DFT results

* RhCu2Ga7 (space group P4/mnc, no. 128), compare: mixture: LDA LDA equilibrium volume 14.69 A^3/atom, formation energy in the local density approximation -0.240 eV per atom
* Al2Ge2O7 (space group C2/c, no. 15), compare: mixture: LDA LDA equilibrium volume 11.18 A^3/atom, formation energy in the local density approximation -2.582 eV per atom [experiment: volume = 11.39 Å³/atom (diffraction)]
* TmPtGe2 (space group Immm), compare: mixture: LDA (remark: 4f levels left out) LDA equilibrium volume 18.09 A^3/atom, formation energy in the local density approximation -0.895 eV per atom
* Sc2O (space group I4_1/amd, no. 141), compare: mixture: LDA LDA equilibrium volume 14.61 A^3/atom, formation energy in the local density approximation -2.296 eV per atom
* Bi2TiO5 (space group Cmc2_1, no. 36), compare: mixture: LDA LDA equilibrium volume 14.48 A^3/atom, formation energy in the local density approximation -2.191 eV per atom
* lacunar spinel GaNb4Se8, compare: mixture: LDA LDA equilibrium volume 20.89 A^3/atom, formation energy in the local density approximation -0.852 eV per atom, maximum local magnetic moment (LDA) 0.00 Bohr magnetons [experiment: volume = 21.76 Å³/atom (diffraction)]
* PtSbS (space group P2_13, no. 198), compare: mixture: LDA LDA equilibrium volume 19.26 A^3/atom, formation energy in the local density approximation -0.474 eV per atom
* Ca3Pt7Si4 (space group C2/m), compare: mixture: LDA LDA equilibrium volume 16.20 A^3/atom, formation energy in the local density approximation -1.005 eV per atom